Simulation summary

| crystal | space group | case | observed | method | remark | result |
|---|---|---|---|---|---|---|
| Rh2NiAl3 | P4/mmm | - | - | DFT-PBEsol | - | ρ(300 K) 10 μΩ-cm |
| AgAuS | P2_1/m | -2% biaxial strain in the (100) plane | - | SevenNet-l3i5+D3(BJ) (machine-learned potential) | without LO-TO splitting | highest optical phonon frequency at Γ 320 cm⁻¹ |
| MgLu2O4 | Imma | - | - | DFT-r2SCAN | - | lowest zone-center optical phonon frequency (negative if imaginary) 87.30 cm⁻¹; lattice thermal conductivity at room temperature, averaged over x, y and z 9.382 W m⁻¹ K⁻¹; average lattice thermal conductivity of the isotopically pure crystal at room temperature 9.397 W m⁻¹ K⁻¹ |
| Li2MgGa | Fm-3m | - | - | PET-OMAD-S (machine-learned potential) | - | volume 16 A^3/atom |
| lanthanum sulfofluoride | Pnma | - | - | DFT-PBEsol | without LO-TO splitting | highest optical phonon frequency at Γ 325 cm⁻¹ |
| ZrNbAl6 | C2/m | - | - | LAK | - | calculated Eg 0.0 eV |
| CaIr2SiGe | I4mm | -1% biaxial strain in the (100) plane | - | DFT-HSE06 | - | lowest zone-center optical phonon frequency (negative if imaginary) 130.6 cm⁻¹ |
| CaIrAl4Si2 | P4/mmm | - | - | DFT-r2SCAN | - | volume 18 A^3/atom |
| Nb4Ru2Mo3 | P-3m1 | - | - | DFT-r2SCAN | - | N(E) within ~0.2 eV of EF 0.589 states/eV per atom |
| Sn3Ge7 | R3m | - | - | DFT-r2SCAN | - | volume 27 A^3/atom |
| RbLiSe | P4/nmm | on the lattice of KLiSe | - | DFT-PBEsol | - | calculated Eg^dir 2.779 eV |
| lithium gallium disulfide | I-42d | - | - | PET-OMat-S (machine-learned potential) | without LO-TO splitting | highest optical phonon frequency at Γ 367 cm⁻¹ |
| RbCuSe | P-6m2 | - | - | MN15-L | - | effective mass of electrons 0.13 m_e |
| LaAuZn2 | R3m | - | - | DFT-HSE06 | - | N(E) within ~0.2 eV of EF 0.773 states/eV per atom; mean Fermi speed 4.418 10⁵ m/s |
| MgAgInSn | P3m1 | - | - | DFT-PBEsol | without LO-TO splitting | highest optical phonon frequency at Γ 201 cm⁻¹ |
| Ti3RuCN3 | P4mm | - | - | PET-MAD-S 1.6 (machine-learned potential) | - | volume 10 A^3/atom |
| K2SrTa2O7 | I4/mmm | at 3 GPa | K2SrTa2O7 (I4/mmm) at ambient pressure: a = 3.986, c = 21.785 Å (powder X-ray diffraction) | DFT-r2SCAN | - | a-axis lattice constant 3.956 angstrom; length of lattice vector c 21.46 angstrom; density 6.326 g/cm³; average nearest-neighbor distance ⟨dNN⟩ 2.120 angstrom; shortest K–neighbor distance in the first coordination shell 2.631 angstrom; maximum first-shell bond length around potassium 3.000 angstrom |
| CdScAsS | R3m | - | - | DFT-r2SCAN | - | εs 11 |
| Ca2CdZn2Te5 | I-4m2 | - | - | AM05+U | - | direction-averaged hole mass mh (harmonic mean) 0.490 m_e |
| CdIn2SnO6 | R3 | - | - | r2SCAN+D3(BJ) | - | direction-averaged hole mass mh (harmonic mean) 1.944 m_e |
| Cs3KAuI2Cl | Pm | - | - | DFT-r2SCAN | - | calculated Eg 3.7 eV |
| SrMgZn2Ge2 | P-3m1 | -0.8% biaxial strain in the (0001) plane | - | DFT-HSE06 | - | N(E) within ~0.2 eV of EF 0.102 states/eV per atom; E(ε) − E(0) 1.449 meV atom⁻¹; half-trace of the in-plane stress tensor (compression negative) -1.345 GPa |
| AuCrO2 | R-3m | on the lattice of AuNiO2 | - | BEEF-vdW | - | calculated Eg 0.8 eV |
| AgInGa4S4Se4 | P-42m | - | - | SCAN0 | - | calculated Eg 2.2 eV |